First-principles data

Task: estimate the DFT-r2SCAN result for SrY₅S₆ (C2/m).
Answer: volume per atom 21.9 Å³ per atom

Task: estimate the DFT-r2SCAN result for CuAlZrS₄ (Imma).
Answer: volume per atom 19.0 Å³ per atom

Q: What does DFT-r2SCAN give for ScHfNi₂Sb₂ (I4̄2d)?
A: The volume per atom is 18.7 Å³ per atom.

Q: What does r2SCAN+U give for RbTl₂MoF₆ (P2₁/c)?
A: The volume per atom is 19.6 Å³ per atom.

Q: What does DFT-r2SCAN give for ScMgZn4 (F-43m)?
A: The volume per atom is 16.3 Å³ per atom.

Task: estimate the DFT-r2SCAN result for Rb₃K₄O₄ (Amm2).
Answer: volume per atom 23.1 Å³ per atom

Task: estimate the DFT-r2SCAN result for Cs4Sr3F10 (I4/mmm).
Answer: volume per atom 22.6 Å³ per atom

Q: What does DFT-r2SCAN give for Mg₂Ir₃Sn (P3̄m1)?
A: The volume per atom is 15.3 Å³ per atom.

Q: What does DFT-r2SCAN give for Hf2RuB2 (P4/mbm)?
A: The volume per atom is 12.7 Å³ per atom.

Q: What does DFT-r2SCAN give for SrNi₂Al₉ (P6/mmm)?
A: The volume per atom is 17.5 Å³ per atom.

Task: estimate the r2SCAN+rVV10 result for ZnInSb (Pnma).
Answer: volume per atom 24.5 Å³ per atom

Q: What does DFT-r2SCAN give for Ba₂BiSbO₆ (Pn3̄)?
A: The volume per atom is 15.8 Å³ per atom.
In experiments on Ba2BiSbO6 (R-3), the volume is 15.66 Å³/atom (diffraction).